{"formula": "rhombohedral ordered In0.6Al0.4P", "sg": "R3m", "case": "+1.6% [0001] uniaxial strain", "xc": "r²SCAN", "calculated Eg^dir [eV]": 1.608, "measured": "In0.6Al0.4P (alloy, P63mc): band gap = 2.23 eV (nanostructure, 300 K, photoluminescence)"}
{"formula": "cristobalite-type germanium dioxide", "sg": "P41212", "case": "biaxially strained by -0.8% in the (110) plane", "xc": "HSE06@PBE", "calculated Eg^dir [eV]": 5.299, "measured": "unstrained GeO2 (rutile, P42/mnm): band gap = 4.68 eV"}